Benchmark for ScNiSi (Pnma)

Volume: calculated: the RPA on the volume (on r²SCAN's orbitals) 14.9 Å³/atom; r²SCAN 14.72 Å³/atom; PBE 14.96 Å³/atom; r²SCAN+rVV10 14.62 Å³/atom; PET-OMat-S (machine-learned potential) 14.9 Å³/atom | lab: 14.81 Å³/atom (diffraction)